{"compound": "Ca3FeAlSi3O12", "space_group": "Ia-3", "method": "r²SCAN+U", "bulk elastic modulus [GPa]": 163}
{"compound": "BaThRu2Si2", "space_group": "Pmma", "method": "r2SCAN", "bulk elastic modulus [GPa]": 45}
{"compound": "CsTh2Te3", "space_group": "P63/mmc", "method": "r2SCAN", "bulk elastic modulus [GPa]": 40}
{"compound": "BaLaPd4GeSi3", "space_group": "P4/mmm", "method": "r2SCAN", "bulk elastic modulus [GPa]": 77}
{"compound": "Li2Mg3SnP4", "space_group": "I-42m", "method": "r2SCAN", "bulk elastic modulus [GPa]": 58}
{"compound": "TbLu3Br6", "space_group": "P2/m", "method": "r²SCAN+rVV10", "bulk elastic modulus [GPa]": 15}
{"compound": "Pd12Cu6Al", "space_group": "R-3", "method": "r2SCAN", "bulk elastic modulus [GPa]": 177}
{"compound": "AlVSi7O18", "space_group": "P1", "method": "r²SCAN+rVV10", "bulk elastic modulus [GPa]": 37}
{"compound": "ThCoGaH2", "space_group": "P63/mmc", "method": "PBEsol", "bulk elastic modulus [GPa]": 129}
{"compound": "NaGdTi16Ge14O48", "space_group": "R3", "method": "r²SCAN+U+rVV10", "bulk elastic modulus [GPa]": 55}
{"compound": "Lu4C3", "space_group": "I-43d", "method": "r²SCAN+rVV10", "bulk elastic modulus [GPa]": 105}
{"compound": "Li6Cd2ZnSi3Se12", "space_group": "Pc", "method": "r²SCAN+rVV10", "bulk elastic modulus [GPa]": 38}
{"compound": "Zn3BeSe4", "space_group": "P-4m2", "method": "r²SCAN+rVV10", "bulk elastic modulus [GPa]": 71}
{"compound": "FeGaB", "space_group": "Cmcm", "method": "r2SCAN", "bulk elastic modulus [GPa]": 156}
{"compound": "cerussite (lead carbonate)", "method": "r2SCAN", "bulk elastic modulus [GPa]": 66, "experiment": "bulk modulus = 63 GPa (powder, high-pressure X-ray diffraction)"}
{"compound": "K3Pt4Sn4", "space_group": "I-43m", "method": "r2SCAN", "bulk elastic modulus [GPa]": 69}
{"compound": "Be3Ga2Si6O18", "space_group": "C2", "method": "r2SCAN", "bulk elastic modulus [GPa]": 66}
{"compound": "Li6BaCa3P2N8", "space_group": "P21/c", "method": "r2SCAN", "bulk elastic modulus [GPa]": 71}
{"compound": "alpha-caesium molybdate", "space_group": "Pnma", "method": "r²SCAN+U", "bulk elastic modulus [GPa]": 22}
{"compound": "Pt2B", "space_group": "Pnnm", "method": "r2SCAN", "bulk elastic modulus [GPa]": 241}
{"compound": "Cu2Au3", "space_group": "P4132", "method": "r2SCAN", "bulk elastic modulus [GPa]": 156}
{"compound": "GdSb17As6S36", "space_group": "P1", "method": "r²SCAN+rVV10", "bulk elastic modulus [GPa]": 23}
{"compound": "Hf10PdC8S4", "space_group": "P2/m", "method": "r2SCAN", "bulk elastic modulus [GPa]": 161}
{"compound": "Hf3TeSe", "space_group": "I4mm", "method": "r²SCAN+rVV10", "bulk elastic modulus [GPa]": 66}
{"compound": "HfMo7N12", "space_group": "Cm", "method": "PBEsol", "bulk elastic modulus [GPa]": 239}
{"compound": "MgBe2Cl6", "space_group": "Fdd2", "method": "r2SCAN", "bulk elastic modulus [GPa]": 10}
{"compound": "potassium cuprate(III) (KCuO2)", "space_group": "Pnma", "method": "r²SCAN+U", "bulk elastic modulus [GPa]": 33}
{"compound": "CuAlSi2N4", "space_group": "Pc", "method": "r2SCAN", "bulk elastic modulus [GPa]": 228}
{"compound": "Hf5Au10Zn3In2", "space_group": "I4/mmm", "method": "r2SCAN", "bulk elastic modulus [GPa]": 150}
{"compound": "Sr2HfSiO6", "space_group": "Fm-3m", "method": "r2SCAN", "bulk elastic modulus [GPa]": 203}
{"compound": "orthorhombic calcium hafnate", "method": "r2SCAN", "bulk elastic modulus [GPa]": 170}
{"compound": "cubic mercury(II) fluoride", "method": "r2SCAN", "bulk elastic modulus [GPa]": 105, "experiment": "bulk modulus = 94.4 GPa (powder, high-pressure X-ray diffraction)"}